Relaxed structures from a DFT study of Be on Ga's site in Ga2O3 (R-3c)

They can include metastable forms and reference structures, such as a clean host or a free molecule. Learned potentials proposed many of the starting structures, and made any amorphous part.

A periodic cell (BeGa75O114, charge +1), relaxed in r2SCAN:
190
Lattice="7.4783 10.0743 4.4812 12.4638 -1.4392 -4.4812 -4.9855 11.5135 -4.4812" pbc="T T T"
O 8.418 11.57 -7.854
O 5.864 10.262 -7.846
Be 7.343 10.532 -7.222
O 8.453 9.154 -7.126
Ga 9.981 11.547 -6.547
Ga 5.018 11.485 -6.427
Ga 7.424 7.254 -6.295
O 9.071 9.801 -5.913
O 6.822 11.315 -5.705
O 9.2 4.448 -5.603
O 6.48 5.744 -5.586
O 11.472 5.77 -5.597
O 4.214 7.043 -5.6
O 9.195 7.038 -5.583
O 1.74 8.766 -5.604
O 11.725 8.754 -5.595
O 4.006 10.076 -5.594
O 1.741 11.389 -5.603
O 11.674 11.379 -5.617
O 4.256 13.062 -5.597
O 9.229 13.051 -5.624
O 6.515 14.375 -5.598
O 11.48 14.383 -5.609
O 9.228 15.702 -5.592
O 6.63 8.683 -5.422
Ga 7.466 4.301 -4.769
Ga 12.465 4.342 -4.774
Ga 0.009 8.643 -4.774
Ga 7.496 12.904 -4.809
Ga 12.46 12.947 -4.786
Ga 2.509 12.955 -4.778
Ga 10.005 17.281 -4.772
Ga 10.031 8.527 -4.72
Ga 4.911 8.603 -4.727
Ga 12.465 1.494 -4.209
Ga 4.972 5.737 -4.167
Ga 9.959 5.715 -4.168
Ga 7.37 10.005 -4.235
Ga -2.424 10.15 -4.182
Ga 2.486 10.088 -4.186
Ga 12.462 10.078 -4.192
Ga 5.009 14.383 -4.186
Ga 9.981 14.394 -4.188
Ga 12.521 18.777 -4.141
O 8.243 11.561 -3.456
O 8.484 -0.01 -3.359
O 10.737 1.331 -3.369
O 8.237 3.003 -3.356
O 13.228 3.039 -3.363
O 5.967 4.307 -3.357
O 3.229 5.631 -3.362
O 8.223 5.621 -3.352
O 13.221 5.638 -3.35
O 0.74 7.337 -3.356
O 8.466 8.633 -3.382
O 10.701 9.933 -3.412
O 0.752 9.952 -3.363
O 3.242 11.649 -3.352
O 13.213 11.648 -3.368
O -1.669 11.713 -3.415
O 5.984 12.921 -3.381
O 10.951 12.946 -3.369
O 0.992 12.969 -3.363
O 8.242 14.237 -3.37
O -1.739 14.296 -3.403
O 3.27 14.264 -3.359
O 13.222 14.284 -3.358
O 5.745 15.96 -3.351
O 10.754 15.967 -3.367
O 15.698 16.066 -3.357
O 8.475 17.267 -3.355
O 10.767 18.591 -3.353
O 10.956 4.311 -3.349
O 5.696 7.287 -3.287
O 10.727 7.291 -3.335
O 3.446 8.639 -3.348
O 13.441 8.645 -3.35
O -1.541 8.68 -3.342
O 5.697 9.952 -3.317
O 13.545 17.351 -3.329
Ga 9.95 11.501 -2.561
Ga 4.982 2.876 -2.55
Ga 9.973 2.87 -2.526
Ga 14.954 2.893 -2.539
Ga -2.51 7.22 -2.524
Ga 2.482 7.198 -2.524
Ga 7.462 7.195 -2.536
Ga 12.476 7.201 -2.515
Ga 0.027 11.529 -2.528
Ga 4.972 11.522 -2.516
Ga 14.949 11.519 -2.528
Ga 2.492 15.817 -2.542
Ga 7.484 15.82 -2.54
Ga 12.481 15.85 -2.519
Ga 9.981 20.15 -2.531
Ga 4.997 0.008 -1.955
Ga 2.498 4.336 -1.962
Ga 7.468 12.949 -1.968
Ga -0.028 17.264 -1.969
Ga 7.482 4.314 -1.939
Ga 12.47 4.318 -1.932
Ga 0.009 8.638 -1.944
Ga 4.981 8.641 -1.914
Ga 9.959 8.631 -1.929
Ga 14.972 8.638 -1.931
Ga 2.497 12.96 -1.945
Ga 12.451 12.952 -1.949
Ga 17.448 12.962 -1.943
Ga 4.985 17.289 -1.922
Ga 9.969 17.266 -1.949
O 9.202 12.809 -1.151
O 4.232 1.584 -1.148
O 1.511 2.907 -1.147
O 6.507 2.872 -1.123
O -0.753 4.214 -1.13
O 4.234 4.197 -1.136
O 9.221 4.183 -1.11
O 1.733 5.898 -1.123
O 6.733 5.882 -1.101
O 11.715 5.887 -1.098
O 16.737 5.893 -1.099
O 3.995 7.206 -1.098
O 8.99 7.19 -1.108
O 13.99 7.2 -1.106
O 1.737 8.514 -1.109
O 6.729 8.508 -1.11
O 11.703 8.504 -1.117
O 16.726 8.51 -1.103
O 4.223 10.21 -1.092
O 9.21 10.2 -1.13
O 14.209 10.202 -1.114
O 1.511 11.523 -1.115
O 6.502 11.52 -1.115
O 11.476 11.496 -1.139
O 16.47 11.521 -1.119
O 4.231 12.832 -1.116
O 14.19 12.816 -1.122
O 1.739 14.518 -1.116
O 6.714 14.524 -1.132
O 11.698 14.513 -1.119
O 8.98 15.831 -1.127
O 3.993 15.856 -1.096
O 1.699 17.091 -1.13
O 6.717 17.155 -1.109
O 6.499 20.157 -1.124
O 4.201 18.889 -1.023
Ga 2.432 18.61 -0.372
Ga 2.488 1.485 -0.342
Ga 4.987 5.761 -0.305
Ga 9.974 5.751 -0.279
Ga 2.486 10.082 -0.277
Ga 7.479 10.081 -0.294
Ga 12.469 10.073 -0.299
Ga 17.473 10.099 -0.292
Ga 4.985 14.403 -0.293
Ga 9.956 14.385 -0.311
Ga 4.999 2.885 0.275
Ga 2.491 7.208 0.302
Ga 7.48 7.2 0.298
Ga 12.469 7.19 0.311
Ga 4.984 11.517 0.308
Ga 9.975 11.514 0.276
Ga 14.969 11.503 0.301
Ga 2.495 15.835 0.319
Ga 7.468 15.839 0.294
O 5.743 4.451 1.11
O 3.475 5.767 1.12
O 5.75 7.077 1.138
O 3.247 8.771 1.143
O 8.24 8.767 1.139
O 13.224 8.763 1.124
O 5.97 10.072 1.136
O 10.948 10.08 1.123
O 3.249 11.392 1.134
O 8.244 11.383 1.119
O 13.224 11.38 1.112
O 5.736 13.097 1.117
O 10.722 13.085 1.1
O 3.469 14.405 1.13
O 8.452 14.396 1.101
O 5.728 15.725 1.121
O 8.462 5.772 1.159
O 10.722 7.07 1.153
Ga 9.972 8.652 1.95
Ga 7.476 12.963 1.928
Ga 4.983 8.636 1.965
Ga 7.478 10.089 2.533
O 6.729 11.669 3.336
O 6.56 8.646 3.424
O 9.2 9.948 3.415

A periodic cell (BeGa75O114, charge +3), relaxed in r2SCAN with forces of up to 0.15 eV/Å left:
190
Lattice="7.4783 10.0743 4.4812 12.4638 -1.4392 -4.4812 -4.9855 11.5135 -4.4812" pbc="T T T"
O 5.721 10.194 -7.774
O 8.541 11.379 -7.717
O 8.334 10.07 -7.149
Be 6.731 10.061 -6.618
Ga 4.885 11.583 -6.404
Ga 10.171 11.672 -6.429
Ga 7.391 7.132 -6.325
O 9.048 10.149 -5.804
O 9.17 7.174 -5.7
O 9.198 4.501 -5.612
O 6.467 5.719 -5.578
O 11.452 5.8 -5.602
O 4.242 7.062 -5.617
O 1.771 8.759 -5.615
O 6.703 8.797 -5.63
O 11.715 8.782 -5.614
O 4.001 10.079 -5.588
O 6.651 11.326 -5.583
O 1.757 11.394 -5.604
O 11.789 11.411 -5.591
O 4.208 13.131 -5.583
O 9.214 13.088 -5.616
O 6.498 14.386 -5.599
O 11.479 14.385 -5.614
O 9.218 15.711 -5.608
Ga 12.459 4.359 -4.781
Ga 0.069 8.603 -4.794
Ga 7.472 12.933 -4.792
Ga 2.481 12.972 -4.757
Ga 9.988 17.284 -4.786
Ga 7.476 4.301 -4.75
Ga 4.93 8.621 -4.737
Ga 10.03 8.572 -4.742
Ga 12.505 12.994 -4.746
Ga 12.374 1.515 -4.254
Ga -2.253 10.126 -4.329
Ga 4.968 5.748 -4.167
Ga 9.97 5.731 -4.177
Ga 2.508 10.096 -4.187
Ga 12.489 10.09 -4.18
Ga 4.996 14.407 -4.169
Ga 9.972 14.4 -4.188
Ga 12.48 18.729 -4.174
Ga 7.395 10.083 -4.103
O 8.453 0.01 -3.354
O 8.239 3.024 -3.358
O 13.206 2.982 -3.36
O 10.959 4.317 -3.364
O 3.237 5.632 -3.356
O 13.212 5.623 -3.363
O 8.234 5.656 -3.38
O 0.744 7.33 -3.355
O 5.743 7.335 -3.373
O 10.712 7.32 -3.367
O 3.462 8.638 -3.351
O 13.438 8.641 -3.36
O -1.517 8.681 -3.371
O 8.455 8.659 -3.431
O 0.772 9.938 -3.375
O 10.692 9.966 -3.439
O 8.249 11.626 -3.42
O -1.646 11.673 -3.399
O 3.25 11.662 -3.351
O 5.976 12.947 -3.363
O 0.994 12.982 -3.359
O 10.961 12.965 -3.369
O -1.743 14.29 -3.39
O 8.237 14.254 -3.366
O 13.243 14.292 -3.354
O 5.746 15.975 -3.354
O 10.746 15.968 -3.376
O 15.707 16.086 -3.374
O 8.469 17.268 -3.367
O 10.742 18.574 -3.367
O 10.72 1.314 -3.336
O 5.969 4.329 -3.347
O 5.696 9.942 -3.334
O 13.228 11.66 -3.349
O 3.263 14.281 -3.347
O 13.54 17.327 -3.339
Ga -2.492 7.237 -2.552
Ga 4.988 2.892 -2.547
Ga 9.967 2.905 -2.521
Ga 14.937 2.93 -2.542
Ga 2.488 7.198 -2.529
Ga 7.475 7.208 -2.535
Ga 12.469 7.201 -2.53
Ga 0.07 11.511 -2.539
Ga 4.973 11.537 -2.508
Ga 9.972 11.535 -2.541
Ga 14.964 11.521 -2.525
Ga 2.5 15.837 -2.542
Ga 7.488 15.832 -2.539
Ga 12.455 15.832 -2.533
Ga 9.975 20.131 -2.543
Ga 5.04 0.016 -1.993
Ga 0.015 8.653 -1.95
Ga -0.024 17.268 -1.974
Ga 9.977 17.258 -1.962
Ga 2.484 4.322 -1.94
Ga 7.48 4.332 -1.933
Ga 12.456 4.324 -1.931
Ga 4.976 8.645 -1.917
Ga 9.968 8.65 -1.935
Ga 14.964 8.642 -1.942
Ga 2.509 12.974 -1.933
Ga 7.467 12.974 -1.947
Ga 12.464 12.957 -1.932
Ga 17.436 12.982 -1.946
Ga 5.002 17.285 -1.942
O 6.573 20.128 -1.192
O 4.277 1.575 -1.147
O 1.495 2.856 -1.059
O 6.503 2.895 -1.119
O -0.762 4.222 -1.134
O 4.22 4.192 -1.118
O 9.219 4.214 -1.12
O 1.728 5.89 -1.117
O 6.725 5.904 -1.12
O 11.706 5.9 -1.123
O 16.731 5.896 -1.109
O 4.002 7.203 -1.116
O 8.986 7.215 -1.13
O 13.981 7.201 -1.125
O 1.737 8.511 -1.114
O 6.73 8.522 -1.128
O 11.703 8.518 -1.138
O 16.718 8.505 -1.109
O 4.236 10.217 -1.098
O 9.206 10.212 -1.137
O 14.215 10.21 -1.122
O 1.527 11.519 -1.121
O 6.508 11.523 -1.117
O 11.476 11.508 -1.137
O 16.481 11.531 -1.107
O 4.238 12.84 -1.105
O 9.205 12.82 -1.128
O 14.201 12.827 -1.115
O 1.761 14.538 -1.108
O 6.721 14.536 -1.113
O 11.699 14.519 -1.116
O 8.99 15.834 -1.119
O 4.006 15.873 -1.092
O 1.706 17.103 -1.138
O 6.727 17.152 -1.118
O 4.233 18.897 -1.057
Ga 2.581 1.456 -0.357
Ga 2.456 18.62 -0.407
Ga 4.984 5.768 -0.308
Ga 9.971 5.772 -0.294
Ga 2.498 10.08 -0.285
Ga 7.477 10.088 -0.287
Ga 12.477 10.079 -0.319
Ga 17.438 10.074 -0.271
Ga 4.988 14.41 -0.29
Ga 9.963 14.392 -0.295
Ga 5.019 2.909 0.278
Ga 2.488 7.214 0.294
Ga 7.474 7.207 0.289
Ga 12.478 7.193 0.292
Ga 4.985 11.522 0.313
Ga 9.976 11.524 0.282
Ga 14.96 11.525 0.291
Ga 2.513 15.841 0.304
Ga 7.475 15.83 0.297
O 5.746 4.469 1.111
O 3.471 5.775 1.115
O 8.464 5.789 1.148
O 5.749 7.089 1.132
O 10.729 7.071 1.119
O 3.246 8.774 1.13
O 8.237 8.775 1.135
O 13.234 8.771 1.096
O 10.954 10.09 1.114
O 3.251 11.392 1.133
O 13.222 11.397 1.102
O 5.738 13.093 1.132
O 10.715 13.085 1.133
O 3.479 14.418 1.14
O 8.458 14.389 1.134
O 5.735 15.73 1.125
O 5.98 10.085 1.152
O 8.249 11.381 1.151
Ga 4.979 8.647 1.946
Ga 9.983 8.647 1.875
Ga 7.468 12.955 1.921
Ga 7.492 10.086 2.552
O 6.571 8.655 3.442
O 9.233 9.945 3.432
O 6.732 11.648 3.413

A periodic cell (BeGa75O114, atomic moments summing to 0.9 μB), relaxed in r2SCAN with forces of up to 0.13 eV/Å left:
190
Lattice="7.4783 10.0743 4.4812 12.4638 -1.4392 -4.4812 -4.9855 11.5135 -4.4812" pbc="T T T"
O 8.15 8.605 -7.863
O 5.816 10.178 -7.865
O 8.193 11.39 -7.609
Be 7.372 9.975 -7.503
Ga 5.013 11.49 -6.488
Ga 7.469 7.289 -6.419
Ga 9.89 11.435 -6.388
O 9.21 4.445 -5.606
O 11.482 5.747 -5.602
O 6.502 5.782 -5.604
O 4.223 7.069 -5.589
O 9.213 7.067 -5.612
O 1.734 8.769 -5.591
O 6.701 8.784 -5.582
O 11.727 8.752 -5.597
O 4.02 10.083 -5.623
O 1.748 11.382 -5.61
O 11.695 11.367 -5.602
O 6.738 11.483 -5.593
O 4.244 13.065 -5.616
O 9.225 13.074 -5.596
O 6.502 14.405 -5.594
O 11.485 14.374 -5.605
O 9.216 15.69 -5.589
O 9.072 10.039 -5.477
Ga 7.469 4.327 -4.786
Ga 12.457 4.296 -4.773
Ga 5.003 8.648 -4.785
Ga -0.019 8.653 -4.771
Ga 12.468 12.931 -4.785
Ga 2.504 12.95 -4.789
Ga 9.975 17.263 -4.771
Ga 10.002 8.604 -4.745
Ga 7.517 13.014 -4.729
Ga 7.535 10.034 -4.295
Ga 12.456 1.39 -4.151
Ga 9.97 5.744 -4.192
Ga 4.987 5.768 -4.188
Ga -2.551 10.082 -4.16
Ga 2.488 10.074 -4.186
Ga 12.47 10.067 -4.182
Ga 4.983 14.39 -4.195
Ga 9.996 14.394 -4.177
Ga 12.461 18.712 -4.185
O 8.474 -0.021 -3.386
O 10.704 1.308 -3.378
O 8.236 3.005 -3.367
O 13.213 2.971 -3.351
O 5.966 4.322 -3.362
O 10.953 4.306 -3.365
O 3.249 5.621 -3.35
O 8.237 5.621 -3.358
O 13.222 5.608 -3.352
O 10.736 7.303 -3.359
O 3.477 8.642 -3.358
O 13.45 8.621 -3.356
O -1.533 8.651 -3.361
O 0.743 9.953 -3.366
O 5.773 9.97 -3.4
O 3.252 11.641 -3.367
O 8.229 11.641 -3.359
O 13.225 11.641 -3.367
O -1.782 11.656 -3.364
O 0.971 12.944 -3.361
O 10.956 12.944 -3.355
O 5.969 12.955 -3.367
O -1.787 14.208 -3.368
O 3.248 14.257 -3.369
O 13.218 14.263 -3.359
O 5.741 15.954 -3.354
O 10.735 15.96 -3.351
O 15.707 15.993 -3.37
O 13.434 17.274 -3.367
O 10.728 18.576 -3.359
O 0.752 7.33 -3.349
O 5.737 7.323 -3.335
O 8.471 8.616 -3.329
O 10.771 9.926 -3.297
O 8.253 14.27 -3.338
O 8.461 17.268 -3.348
Ga 4.999 11.5 -2.554
Ga 14.949 2.846 -2.526
Ga 5.003 2.877 -2.54
Ga 9.969 2.873 -2.534
Ga -2.509 7.206 -2.531
Ga 2.498 7.195 -2.529
Ga 7.484 7.195 -2.533
Ga 12.466 7.185 -2.528
Ga -0.021 11.518 -2.522
Ga 9.966 11.499 -2.548
Ga 14.96 11.514 -2.545
Ga 2.494 15.823 -2.527
Ga 7.472 15.835 -2.518
Ga 12.478 15.837 -2.524
Ga 9.981 20.144 -2.531
Ga 5.005 -0.017 -1.97
Ga 7.485 4.319 -1.953
Ga 4.99 8.624 -1.955
Ga 14.952 8.629 -1.952
Ga 2.495 12.941 -1.952
Ga 12.461 12.954 -1.95
Ga 2.487 4.305 -1.931
Ga 12.468 4.316 -1.944
Ga 0.003 8.625 -1.943
Ga 9.969 8.635 -1.932
Ga 7.489 12.942 -1.927
Ga 17.45 12.956 -1.948
Ga -0.007 17.263 -1.941
Ga 4.98 17.275 -1.938
Ga 9.97 17.27 -1.935
O 4.276 1.561 -1.133
O 1.507 2.84 -1.059
O 6.507 2.88 -1.123
O -0.757 4.172 -1.123
O 4.225 4.171 -1.101
O 9.217 4.184 -1.118
O 1.733 5.87 -1.107
O 6.727 5.88 -1.113
O 11.711 5.881 -1.114
O 16.688 5.88 -1.123
O 4.001 7.186 -1.117
O 8.996 7.19 -1.101
O 13.979 7.186 -1.117
O 1.739 8.494 -1.117
O 6.719 8.503 -1.109
O 11.709 8.492 -1.101
O 16.688 8.496 -1.127
O 4.239 10.197 -1.133
O 9.215 10.208 -1.106
O 14.203 10.201 -1.129
O 1.519 11.506 -1.12
O 6.498 11.514 -1.117
O 11.486 11.52 -1.106
O 16.466 11.509 -1.134
O 4.235 12.822 -1.128
O 9.221 12.827 -1.105
O 14.201 12.826 -1.126
O 1.741 14.513 -1.124
O 6.725 14.517 -1.114
O 11.71 14.52 -1.111
O 4.003 15.835 -1.117
O 8.986 15.834 -1.099
O 1.731 17.137 -1.119
O 6.717 17.146 -1.109
O 4.219 18.859 -1.112
O 6.485 20.166 -1.123
Ga 2.582 1.433 -0.342
Ga 4.987 5.75 -0.291
Ga 9.975 5.75 -0.286
Ga 2.5 10.065 -0.299
Ga 7.476 10.072 -0.301
Ga 12.467 10.075 -0.307
Ga 17.443 10.061 -0.318
Ga 4.982 14.393 -0.294
Ga 9.978 14.395 -0.281
Ga 2.473 18.713 -0.288
Ga 4.987 2.875 0.309
Ga 2.493 7.18 0.302
Ga 7.481 7.191 0.298
Ga 12.468 7.191 0.299
Ga 4.984 11.514 0.28
Ga 9.972 11.514 0.29
Ga 14.967 11.512 0.282
Ga 2.49 15.846 0.302
Ga 7.48 15.834 0.311
O 5.738 4.435 1.128
O 3.467 5.733 1.129
O 8.459 5.754 1.132
O 5.739 7.054 1.117
O 10.732 7.057 1.134
O 3.252 8.755 1.115
O 8.244 8.766 1.131
O 13.23 8.762 1.119
O 5.965 10.074 1.114
O 10.949 10.076 1.13
O 3.251 11.379 1.112
O 8.235 11.388 1.13
O 13.232 11.379 1.111
O 5.736 13.08 1.12
O 3.473 14.398 1.115
O 8.459 14.383 1.147
O 5.737 15.708 1.121
O 10.723 13.075 1.15
Ga 4.988 8.627 1.94
Ga 9.982 8.628 1.952
Ga 7.464 12.947 1.956
Ga 7.477 10.071 2.517
O 6.489 8.629 3.336
O 9.193 9.981 3.399
O 6.722 11.633 3.365

A periodic cell (BeGa75O114, charge +2, atomic moments summing to 0.9 μB), relaxed in r2SCAN:
190
Lattice="7.4783 10.0743 4.4812 12.4638 -1.4392 -4.4812 -4.9855 11.5135 -4.4812" pbc="T T T"
O 5.848 10.267 -7.825
O 8.404 11.579 -7.833
Be 7.298 10.604 -7.187
O 8.262 9.259 -6.879
Ga 9.965 11.557 -6.528
Ga 4.996 11.502 -6.425
Ga 7.454 7.145 -6.318
O 9.014 9.862 -5.771
O 6.794 11.296 -5.665
O 9.202 4.454 -5.6
O 6.476 5.708 -5.59
O 11.477 5.774 -5.598
O 9.205 7.048 -5.588
O 4.219 7.051 -5.606
O 1.76 8.767 -5.604
O 11.719 8.754 -5.591
O 4.005 10.085 -5.6
O 1.744 11.391 -5.599
O 11.663 11.379 -5.619
O 4.248 13.073 -5.592
O 9.215 13.062 -5.614
O 6.511 14.38 -5.595
O 11.477 14.383 -5.616
O 9.231 15.707 -5.592
O 6.657 8.575 -5.324
Ga 7.473 4.283 -4.756
Ga 12.472 4.347 -4.773
Ga 0.04 8.617 -4.781
Ga 7.487 12.92 -4.794
Ga 12.455 12.946 -4.789
Ga 2.503 12.962 -4.771
Ga 10.011 17.286 -4.778
Ga 10.037 8.526 -4.701
Ga 4.84 8.626 -4.723
Ga -2.335 10.118 -4.284
Ga 12.464 1.503 -4.21
Ga 4.973 5.723 -4.189
Ga 9.965 5.711 -4.166
Ga 7.402 10.047 -4.158
Ga 2.463 10.11 -4.178
Ga 12.462 10.078 -4.184
Ga 5.002 14.387 -4.183
Ga 9.977 14.397 -4.19
Ga 12.525 18.78 -4.143
O 8.479 -0.007 -3.359
O 10.737 1.329 -3.358
O 8.235 3.002 -3.352
O 13.231 3.045 -3.362
O 5.967 4.311 -3.351
O 3.244 5.637 -3.362
O 8.229 5.623 -3.351
O 13.221 5.641 -3.353
O 0.744 7.337 -3.358
O 5.744 7.309 -3.353
O 8.467 8.64 -3.356
O -1.536 8.673 -3.352
O 10.702 9.937 -3.403
O 0.737 9.954 -3.363
O 8.25 11.594 -3.426
O -1.731 11.669 -3.381
O 13.211 11.651 -3.368
O 5.984 12.928 -3.375
O 0.977 12.964 -3.359
O 10.954 12.954 -3.371
O 8.242 14.246 -3.364
O -1.747 14.281 -3.394
O 3.262 14.264 -3.358
O 13.225 14.287 -3.363
O 5.745 15.961 -3.351
O 10.757 15.971 -3.374
O 15.711 16.073 -3.355
O 8.479 17.271 -3.354
O 10.773 18.592 -3.355
O 10.959 4.312 -3.344
O 10.724 7.289 -3.328
O 13.442 8.644 -3.348
O 3.443 8.651 -3.343
O 5.695 9.955 -3.328
O 3.241 11.654 -3.348
O 13.562 17.364 -3.305
Ga 9.965 11.512 -2.551
Ga 4.98 2.878 -2.54
Ga 9.974 2.876 -2.524
Ga 14.955 2.897 -2.54
Ga -2.484 7.212 -2.527
Ga 2.487 7.195 -2.521
Ga 7.494 7.192 -2.514
Ga 12.478 7.201 -2.515
Ga 0.004 11.529 -2.519
Ga 4.971 11.534 -2.508
Ga 14.949 11.52 -2.526
Ga 2.491 15.817 -2.541
Ga 7.487 15.824 -2.539
Ga 12.474 15.841 -2.533
Ga 9.978 20.148 -2.54
Ga 5.007 0.018 -1.966
Ga 2.499 4.332 -1.958
Ga 7.469 12.963 -1.951
Ga 12.455 12.955 -1.952
Ga -0.023 17.265 -1.97
Ga 9.97 17.261 -1.959
Ga 7.48 4.314 -1.936
Ga 12.474 4.319 -1.931
Ga 0.013 8.644 -1.94
Ga 9.965 8.639 -1.916
Ga 14.976 8.641 -1.93
Ga 4.986 8.664 -1.899
Ga 2.489 12.958 -1.94
Ga 17.45 12.963 -1.938
Ga 4.991 17.278 -1.931
O 6.535 20.136 -1.156
O 4.226 1.572 -1.133
O 1.509 2.904 -1.141
O 6.501 2.875 -1.118
O -0.75 4.217 -1.123
O 4.232 4.193 -1.129
O 9.218 4.187 -1.108
O 1.744 5.903 -1.123
O 6.728 5.89 -1.111
O 11.719 5.888 -1.097
O 16.746 5.894 -1.099
O 4.02 7.206 -1.122
O 8.994 7.194 -1.099
O 13.993 7.202 -1.107
O 1.746 8.515 -1.111
O 6.732 8.514 -1.116
O 11.705 8.506 -1.116
O 16.732 8.511 -1.102
O 4.224 10.221 -1.088
O 9.211 10.205 -1.121
O 14.211 10.203 -1.114
O 1.5 11.523 -1.113
O 6.503 11.521 -1.115
O 11.478 11.501 -1.137
O 16.47 11.526 -1.115
O 4.228 12.834 -1.114
O 9.205 12.812 -1.143
O 14.189 12.811 -1.121
O 1.735 14.522 -1.118
O 6.713 14.529 -1.126
O 11.694 14.516 -1.125
O 8.984 15.831 -1.126
O 3.993 15.859 -1.09
O 1.703 17.099 -1.127
O 6.721 17.151 -1.112
O 4.214 18.884 -1.04
Ga 2.445 18.616 -0.382
Ga 2.477 1.479 -0.329
Ga 9.978 5.749 -0.282
Ga 4.986 5.758 -0.302
Ga 2.483 10.087 -0.273
Ga 7.48 10.086 -0.287
Ga 12.472 10.077 -0.305
Ga 17.47 10.103 -0.292
Ga 4.983 14.402 -0.288
Ga 9.956 14.385 -0.306
Ga 4.992 2.882 0.281
Ga 2.49 7.212 0.302
Ga 7.48 7.198 0.306
Ga 12.475 7.191 0.307
Ga 4.986 11.519 0.317
Ga 9.976 11.52 0.281
Ga 14.966 11.502 0.3
Ga 2.495 15.829 0.31
Ga 7.471 15.834 0.295
O 5.745 4.454 1.108
O 3.479 5.773 1.117
O 5.755 7.08 1.14
O 10.724 7.066 1.142
O 3.251 8.77 1.139
O 8.238 8.765 1.139
O 13.227 8.765 1.117
O 5.974 10.07 1.14
O 10.952 10.083 1.121
O 3.25 11.391 1.138
O 8.246 11.382 1.126
O 13.221 11.383 1.115
O 5.738 13.097 1.121
O 10.725 13.087 1.107
O 3.47 14.408 1.134
O 8.458 14.397 1.105
O 5.734 15.718 1.122
O 8.461 5.772 1.161
Ga 9.977 8.649 1.904
Ga 7.479 12.962 1.932
Ga 4.982 8.637 1.964
Ga 7.481 10.091 2.542
O 6.73 11.669 3.347
O 6.569 8.652 3.439
O 9.208 9.939 3.42
